Simulation summary

Experimentally, SbI3 (R-3) has a volume of 42.20 Å³/atom (diffraction). Calculations on rhombohedral SbI3 (R-3) with r2SCAN+D4 yield a cell volume per atom of 42.3 A^3/atom.
Calculations on Rb₃KNa₂P₂ (P3m1, #156) with r2SCAN+rVV10 yield a cell volume per atom of 32.3 A^3/atom.
Calculations on LuSiNS₂ (P2₁, #4) with hybrid DFT (HSE06) yield a cell volume per atom of 17.6 A^3/atom.
With DFT (r2SCAN), we obtain for Cu₃FeSnS₅ (C222, #21) a cell volume per atom of 19.2 A^3/atom.